Simulation summary

WC run on BaCaNb2O6 (space group P4/mmm) finished: formation energy = -3.1 eV per atom
GGA-PBE run on Ag2AlGaSe4 (space group Ama2) finished: formation energy = -0.5 eV per atom
r²SCAN+rVV10 run on SnMoS4 (space group P3m1) finished: formation energy = -0.6 eV per atom
PET-OMat-S (machine-learned potential) run on Ge4Si (space group C2/m) finished: formation energy = 0.0 eV per atom
GGA-PBE run on W4S3Se5 (space group Cm), Cm-type order, 50% pairs of dissimilar atoms (remark: doubtful: it includes the strain energy of another functional's geometry) finished: formation energy = -0.6 eV per atom
GGA-PBEsol run on Ge2CO6 (space group C222) finished: formation energy = -1.3 eV per atom
MACE-MPA-0 (machine-learned potential) run on CoMnCS (space group Pmn21) (remark: doubtful: it relaxed to a cell whose proportions differ from the given one's by over 8%) finished: formation energy = 0.0 eV per atom
SCAN run on strontium plumbate (SrPbO3) (space group P3m1) (remark: doubtful: it includes the strain energy of another functional's geometry) finished: formation energy = -1.7 eV per atom [observed: SrPbO3 (Pnma): formation enthalpy -949.4 kJ/mol, or -1.968 eV/atom (powder, 298.15 K, isoperibol solution calorimetry in 6M HCl)]